Crystal, Space group, System, Method, Remark, Result, expt.
Mg3ZnN, Pm-3m, -, r2SCAN+rVV10, -, calculated energy band gap 0.00 eV, -
(010) MgCdAs4 surface, F222, -, r2SCAN meta-GGA, -, surface formation energy 0.64 J/m2, -
Tl9GaTi3O12, Pm, (10-1) surface, r2SCAN meta-GGA, perhaps lowered by a distortion, surface formation energy 0.19 J/m2, -
TcTe7S4O28, P1, -, HSE06 hybrid DFT, -, calculated energy band gap 3.48 eV, -
PbPa2O6, P-31m, -, r2SCAN meta-GGA, -, magnetic moment 0.00 μ_B/atom, -
LaAlF6, R-3, -, HSE06 hybrid DFT, -, calculated energy band gap 8.90 eV, -
Zn2In2Al7P9, Imm2, -, HSE06 hybrid DFT, -, calculated smallest valence-to-conduction band separation at the same k-point 1.43 eV, -
Ag3AuTe2, I4_132, -, r2SCAN+rVV10, -, V/N 23.2 Å3/atom, volume = 23.37 Å³/atom (diffraction)
FeB3, P2_1/m, -, r2SCAN meta-GGA, -, formation enthalpy -0.08 eV atom⁻¹, -
Ti3SnO8, P2, (010) surface, r2SCAN meta-GGA, -, surface formation energy 1.33 J/m2, -
TlYTe2, R-3m, -, r2SCAN+rVV10, -, formation enthalpy -1.24 eV atom⁻¹, -
(110) CoSbSe surface, Pmn2_1, -, r2SCAN meta-GGA, -, non-dissociative H2 adsorption energy with the r2SCAN functional -0.39 eV, -